Calculated properties

HSE06+D3 run on SnTe3O8 (Ia-3, cubic) finished: cell volume per atom = 14 Å³ per atom; vs lab value: volume 14.42 Å³/atom (diffraction)
DFT (r2SCAN) run on MoN (Cmc2_1, orthorhombic) finished: cell volume per atom = 10 Å³ per atom; vs lab value: MoN (P63mc): volume 10.01 Å³/atom (diffraction)
r2SCAN+rVV10 run on Tl2Mg3Te4 (P-3m1, trigonal) finished: cell volume per atom = 34 Å³ per atom
DFT (r2SCAN) run on ZnGe2Se (R3m) finished: cell volume per atom = 23 Å³ per atom
DFT (r2SCAN) run on Y7O6F9 (P2/c, monoclinic), ISPIN = 1 finished: cell volume per atom = 13 Å³ per atom
hybrid DFT (HSE06) run on Hf3TiSi4O16 (P-4m2, tetragonal) finished: cell volume per atom = 11 Å³ per atom
r2SCAN+U run on MoO2 (I4/m) finished: cell volume per atom = 14 Å³ per atom; vs lab value: MoO2 (P21/c): volume 10.96 Å³/atom (diffraction)
r2SCAN+U+rVV10 run on rhombohedral BiFeO3 (R3c) finished: cell volume per atom = 12 Å³ per atom; vs lab value: volume 12.46 Å³/atom (298 K, diffraction)
DFT (r2SCAN) run on TiNiB (Cmcm, orthorhombic) finished: cell volume per atom = 10 Å³ per atom
DFT (r2SCAN) run on BaReOs3Si4 (Cm, monoclinic) finished: cell volume per atom = 17 Å³ per atom
DFT (r2SCAN) run on HgZn3Se4 (I-42m, tetragonal) finished: cell volume per atom = 24 Å³ per atom
DFT (PBEsol) run on Y3CS (C2/m) finished: cell volume per atom = 22 Å³ per atom